First-principles data

| Compound | Space group | Case | Theory | Remark | Result | measured |
|---|---|---|---|---|---|---|
| PZT 50/50 (Pb2ZrTiO6) | I4/m | - | DFT (PBEsol) | - | mh* (harmonic average over directions) 0.685 m_e | - |
| ZrSSe | P-3m1 | sheet, 4 layers | DFT (PBE) | - | computed lowest direct band-gap energy E_dir 0.653 eV | - |
| strontium disilicide (SrSi2) | R-3m | - | r²SCAN+D3(BJ) | - | computed energy gap 0.00 eV | SrSi2 (P4132): band gap = 0.04 eV (infrared optical conductivity) |
| LiFeP | P4/nmm | Mn substituting for Fe, sublattice concentration 1/8 | SCAN | doubtful: it includes the strain energy of another functional's geometry | substitution energy E_sub -0.61 eV | - |
| GeSn7 | P-43m | - | r2SCAN meta-GGA | - | electronic DOS in a window of about ±0.4 eV centered on the Fermi energy 0.086 states/eV per atom | - |
| InAlS3 | R3c | Pb substituting for In, sublattice concentration 1/6 | DFT (PBE) | doubtful | net magnetic moment of the simulation cell (spin only) 0.078 μ_B; maximum local spin moment 0.011 μ_B | - |
| stannite-type CZTS | - | In substituting for Sn, sublattice concentration 1/4 | DFT (PBE) | - | computed largest spacing between adjacent energy levels near the Fermi level 0.297 eV; computed energy of the lowest unoccupied state relative to the highest occupied state 0.000 eV | - |
| rutile TiO2 | P42/mnm | (001) surface, 5.9 Å film | DFT-LDA | - | computed energy gap 2.58 eV | bulk TiO2 (rutile, P42/mnm): band gap = 3.03 eV |